First-principles data

strontium oxide (SrO) in P6₃/mmc, started as wurtzite by r2SCAN0 -> computed band gap 4.93 eV; vs measured: SrO (Fm-3m): band gap = 5.8 eV
magnesium indium titanium oxide (MgIn₂TiO₆) in R3 by BEEF-vdW -> computed band gap 2.59 eV
Ta₂NbWRu₂ intermetallic in Cmmm by mBEEF -> computed band gap 0.00 eV
LaGeAl₃ in I4mm by DFT (r2SCAN) -> computed band gap 0.00 eV
Ag₂H₆As₂IBr in Pm by hybrid DFT (HSE06) -> computed band gap 3.08 eV
lanthanum bismuth selenide (La₆BiSe₁₂) in R3̄ by optB88-vdW -> computed band gap 0.00 eV
YSbO3 in R3m, on the lattice of InSbO3 by LMBJ -> computed band gap 4.60 eV
ordered Ga₀.₇₅Al₀.₂₅P₀.₇₅Sb₀.₂₅ in Amm2 by hybrid DFT (HSE06) -> computed band gap 0.86 eV
ordered Mg₀.₂₅Zn₀.₇₅Te in Pmm2 by DD-PBE0 -> computed band gap 2.28 eV; vs measured: Mg0.25Zn0.75Te (alloy, F-43m): band gap = 2.4 eV (UV-vis-NIR transmittance)
CaZrV2O8 in I-4m2 by hybrid DFT (HSE06) -> computed band gap 3.99 eV
ottemannite (Sn₂S₃), +1% uniaxial strain along [010] by hybrid DFT (HSE06) -> computed band gap 1.53 eV; vs measured: unstrained Sn2S3 (Pnma): band gap = 1.09 eV
ordered Cd₀.₅Hg₀.₂₅Zn₀.₂₅S in Pmm2 by r2SCAN0+SOC -> computed band gap 2.67 eV